[optB88-vdW] ordered Ge0.75Si0.25 [P3m1, no. 156]: calculated HOMO-LUMO energy gap ΔEHL = 0.188 eV
[rev-vdW-DF2] PtP2SnSe6 [C2, no. 5], freestanding sheet, 2-layer: nearest-neighbor distance averaged over all atoms = 2.303 Å, vertical distance between the top and bottom atoms = 10.82 Å, mean layer spacing = 6.819 Å
[PBE] ordered YSc1.5Al0.5N3 [Pmmm, no. 47]: average volume per atom = 12 Å³ per atom
[PBE+D3] ordered K0.4Na0.6Cl [I4/mmm, no. 139], (100) slab, 8.4-Å-thick slab: calculated Eg (direct) = 4.322 eV
[LDA] HgZn5Se6 [Pm], neutral Se vacancy (site 2 of 6), 24-atom cell: calculated widest band gap in the vicinity of the Fermi level = 0.840 eV, calculated HOMO-LUMO energy gap ΔEHL = 0.840 eV
[MACE-MPA-0 (machine-learned potential)] rock salt SnSe [Fm-3m, no. 225], neutral O at an interstitial site, Sn-rich case, periodic cell with 32 atoms: formation energy = -1.2 eV
[HSE06@PBE] AlPO4 [P21], (001) surface, 13.5 Å film: calculated Eg (direct) = 6.384 eV
[PBEsol] Ag2CuSn [Pmn2_1, no. 31], (100) slab, 9.5-Å-thick slab: electronic DOS in a window of about ±0.2 eV centered on the Fermi energy = 0.245 states/eV per atom
[r2SCAN] PtPdSi2 [P4mm, no. 99]: electronic DOS in a window of about ±0.4 eV centered on the Fermi energy = 0.206 states/eV per atom
[LDA] ordered Ga0.5Al0.5N [Cm, no. 8], neutral vacant N site (site 4 of 6), pure-element reservoirs, 36-atom supercell (remark: doubtful: it includes the strain energy of another functional's geometry): formation energy = 6.7 eV
[LDA] InGaSb2 [P3m1], (11-20) surface, 4.5 Å film: electron affinity χ = 3.9 eV
[LDA] ZnSiN2 [R3m], Al substituting for Si, 1 in 7 (remark: doubtful: it includes the strain energy of another functional's geometry): substitution energy E_sub = -0.7 eV
[PBE] Ga2Te5 [I4/m, no. 87]: average volume per atom = 33 Å³ per atom
[PBE0@PBE] MgZn2O3 [Imm2]: calculated Eg (direct) = 3.983 eV; vs expt.: MgZn2O3 (alloy, P63mc): band gap = 3.99 eV (film, optical transmission)
[PBE] Cd4MgHg3S4Se4 [P3m1]: hole effective mass (harmonic mean over directions) = 0.146 m_e
[PBEsol] δ′-NbN [P63/mmc], (10-10) surface, 10.2 Å film: nearest-neighbor distance averaged over all atoms = 2.150 Å, slab thickness between the outermost nuclei = 9.010 Å, shortest nearest-neighbor distance = 2.115 Å
[rev-vdW-DF2] GeBiSbTe4 [R3m, no. 160], freestanding sheet, 2-layer (remark: doubtful): work function = 5.4 eV
[PBE+D3] hexagonal ZnS, (11-20) slab, 3.8-Å-thick slab: VBM depth below vacuum = 6.3 eV; vs expt.: ZnS (phase not stated): ionisation energy = 7.6 eV
[AM05] Y2AlSnGe2 [C2/m, no. 12], (100) slab, 10.4-Å-thick slab: work function = 2.6 eV
[PBEsol] Zr2NbC2N [P-3m1]: electronic DOS in a window of about ±0.4 eV centered on the Fermi energy = 0.272 states/eV per atom
[HSE06@PBE] AgAsO2 [C2, no. 5], (001) slab, 18.9-Å-thick slab: calculated Eg (direct) = 3.780 eV
[HSE03] ordered MoS0.5Se1.5 [P3m1, no. 156], neutral vacant Mo site (next to 3 S and 3 Se), 24 atoms/cell (remark: doubtful: the moment doesn't fit the electron count, so bands are partly filled on this k-mesh): calculated HOMO-LUMO energy gap ΔEHL = 0.000 eV, total spin magnetic moment of the cell = 1.5 μ_B, largest local spin magnetic moment μ_spin = 0.286 μ_B
[PBEsol] MoO3, freestanding sheet: VBM depth below vacuum = 8.5 eV
[r2SCAN] NiCu2 [Immm, no. 71], (100) slab, 5.0-Å-thick slab: work function = 4.5 eV